* In₆NiFe₂La (Pmmn): PBE total magnetic moment per atom 0.43 Bohr magnetons per atom
* lead(II) zirconate (PbZrO₃) (Amm2): LDA conduction-band effective mass 0.33 m0
* silicon(IV) oxide (SiO₂) (Cm): PBE0@PBE calculated minimum direct band gap 8.070 eV; vs observed: SiO2 (P42/mnm): optical gap 8.75 eV (single crystal, 290 K, optical absorption threshold)
* TiZn2 (P63/mmc), on the lattice of TiMn2: WC (remark: doubtful) total magnetic moment per atom 0.36 Bohr magnetons per atom
* ordered ZnS₀.₅Se₀.₅ (P4̄m2), +1% (001) biaxial strain: Stillinger-Weber (force field) (remark: without LO-TO splitting) highest Γ-point phonon frequency 436 cm^-1
* ordered Sn₀.₅Si₀.₅C (P3m1), -2.4% (0001) biaxial strain: PBE calculated VBM–CBM gap 0.89 eV
* Hf2GeSiO8 (I-4): mBJ calculated minimum direct band gap 6.323 eV
* ordered Mg₀.₅Zn₀.₅O (Pmn2₁): WC (remark: without LO-TO splitting) highest Γ-point phonon frequency 561 cm^-1
* ordered InP₀.₅As₀.₅ (F4̄3m), -0.8% (001) biaxial strain: PBEsol total energy per atom referenced to zero strain 1.052 meV atom⁻¹, average in-plane stress (tensile positive) -0.674 GPa
* tungsten monocarbide (WC) (P6₃mc), cell parameters taken from WN: SCAN ⟨v_F⟩ 4.040 10⁵ m/s
* InTi (P4/mmm), +1.5% strain along the [100] axis, no transverse cell relaxation: PBEsol density of states N(E) averaged over approximately E_F ± 0.2 eV 0.800 states/eV per atom, ⟨v_F⟩ 3.686 10⁵ m/s, total energy per atom referenced to zero strain 1.601 meV atom⁻¹, uniaxial stress (+ tensile, − compressive) 2.815 GPa
* ordered InSe₀.₇₅S₀.₂₅ (Cm), -1.5% (100) biaxial strain: PBE+D3(BJ) a 16.86 angstrom, b lattice parameter 3.939 angstrom, lattice parameter c 6.819 angstrom, volumetric mass density 5.390 g cm⁻³, average nearest-neighbor distance 2.602 angstrom, shortest Se nearest-neighbour distance 2.636 angstrom
* LaYPt4Ga4 (P4mm), at 16 GPa: PET-OMat-S (machine-learned potential) cell volume per atom 17.3 Å³ per atom
* TaW3Mo2N6 (P3m1), -1.6% biaxial strain in the (0001) plane: SCAN density of states N(E) averaged over approximately E_F ± 0.4 eV 0.468 states/eV per atom
* titanium(IV) oxide (TiO₂) (Fm3̄m), cell parameters taken from ZrO₂: r2SCAN+rVV10 harmonic mean of the directional hole effective masses 0.573 m0; vs observed: unstrained TiO2 (anatase, I41/amd): hole mass 0.8 m_e
* ordered In₀.₈Ga₀.₂Sb₀.₄As₀.₆ (R3m): PET-OMat-S (machine-learned potential) polycrystalline shear modulus in the Voigt-Reuss-Hill approximation 23.23 GPa, E_VRH 59.24 GPa, C11 78.40 GPa, C12 29.24 GPa, C13 23.07 GPa, C33 87.34 GPa